rhombohedral SbGaF$_{6}$ in #148 was studied in revTPSS (remark: doubtful: it includes the strain energy of another functional's geometry), where its energy of formation equals -2.40 eV per atom.

Within PBEsol, trigonal Eu$_{2}$O$_{2}$Se in #164 (-3% uniaxial strain along [11-20]) is found to have a volume of 17.8 Å³ per atom.

Ta$_{2}$GaC MAX phase in #194 (-1.2% biaxial strain in the (0001) plane) was studied in r2SCAN+rVV10, where its volume equals 13.9 Å³ per atom.

KAlS3 in Cmc21 (on the lattice of KTlS3) was studied in HSE06, where its calculated band gap equals 1.36 eV.

D022 NbPd3 in I4/mmm (-1% biaxial strain in the (110) plane) was studied in r2SCAN, where its volume equals 15.1 Å³ per atom. As measured, unstrained NbPd3 (I4/mmm) has a volume of 15.01 Å³/atom (diffraction).

Si in Ia-3 (+3.6% shear strain between [001] and [110]) was studied in HSE12s, where its energy relative to the unstrained cell equals 5.582 meV/atom and its shear stress equals 2.772 GPa.

Within r2SCAN, In3Ge in I4/mmm is found to have a volume of 24.2 Å³ per atom.

Within r2SCAN, rhombohedral Be$_{3}$CdZn$_{3}$Se$_{7}$ in #160 is found to have a density of 4.988 g/cm³, a mean distance to the nearest neighbour of 2.334 Å, a lattice constant a of 3.890 Å, a lattice constant c of 67.72 Å and a mean distance from the Se site to its first shell of neighbours of 2.379 Å.

tetragonal Al$_{3}$TiRh$_{4}$ in #123 was studied in r2SCAN (remark: without LO-TO splitting), where its top optical phonon equals 377 cm⁻¹.

Within SevenNet-0 (machine-learned potential), cubic Ba$_{2}$Au in #225 is found to have a shear modulus (Hill average) of 4.54 GPa, a Young's modulus (Hill average) of 12.39 GPa, an elastic constant C11 of 31.53 GPa, an elastic constant C12 of 7.17 GPa, an elastic constant C44 of 2.00 GPa and a Poisson's ratio (Hill average) of 0.365.

Within HSE06, tetragonal Ag$_{2}$Au$_{2}$SnSb in #99 is found to have a density of states within about 0.2 eV of the Fermi level of 0.258 states/eV per atom.

orthorhombic ZnAsP in #24 was studied in r2SCAN+SOC, where its energy of formation equals -0.17 eV per atom.